How well do first-principles methods describe Ce2SeF4 (R-3m)?

Lattice constant c. Calculations give 22.73 Å with DFT (PBEsol). Measurements give 23.09 Å (X-ray diffraction).

Lattice constant a. Calculations give 4.092 Å with DFT (PBEsol). Experiment gives 4.144 Å (X-ray diffraction).